## ordered In0.5Ga0.5N (#33)
HSE results
computed band gap: 1.72 eV
expt.: In0.5Ga0.5N (alloy, wurtzite, P63mc): band gap 1.75 eV (film, 295 K, optical absorption)

## Co3GaGe2 (#191)
r²SCAN results
shear modulus: 90 GPa
Young's modulus: 224 GPa